Compound	Space group	Case	Functional	Bulk modulus B [GPa]	lab value
CaSnO₂	P4mm, #99	-	PET-OMat-S (machine-learned potential)	25	-
Li2BaTa2O7	I4/mmm	-	PBEsol	117	-
InBNSb	P3m1, #156	-	PET-OMat-S (machine-learned potential)	81	-
antifluorite Mg2Ge	Fm-3m	-	LDA	56	bulk modulus = 54.6 GPa (single crystal, from measured single-crystal elastic constants)
MoNiSi	F4̄3m, #216	fixed NbNiSi cell	MACE-MPA-0 (machine-learned potential)	169	-
TaSnSe₄	P3̄m1, #164	-	PBE+D3(BJ)	41	-
SrZrI2	P-3m1	-	SevenNet-l3i5 (machine-learned potential)	42	-
GeHf₅N₈	Pm, #6	-	MACE-MPA-0 (machine-learned potential)	97	-
OsRuAs₄	P2/m, #10	-	PBE	158	-
Sc₄In₃N₇	C2/m, #12	-	SevenNet-l3i5 (machine-learned potential)	187	-
Th2SbO2I	P4mm	on the lattice of Th2AsO2I	r2SCAN	35	-
iron	Fm3̄m, #225	-	MEAM (force field)	172	Fe (α, bcc, Im-3m): bulk modulus = 173 GPa (single crystal, 298 K, derived from measured single-crystal elastic constants)
Sn2SSe3	P3m1	-	PBE+D3(BJ)	35	-
rock-salt ScN	Fm-3m	-	PBEsol	214	bulk modulus = 221 GPa (powder, synchrotron XRD in a diamond anvil cell to 53.9 GPa)
Co3Pd4Sn4	P3m1	-	SevenNet-0 (machine-learned potential)	129	-
antiperovskite Sc₃TlC	-	-	PET-OMat-S (machine-learned potential)	94	-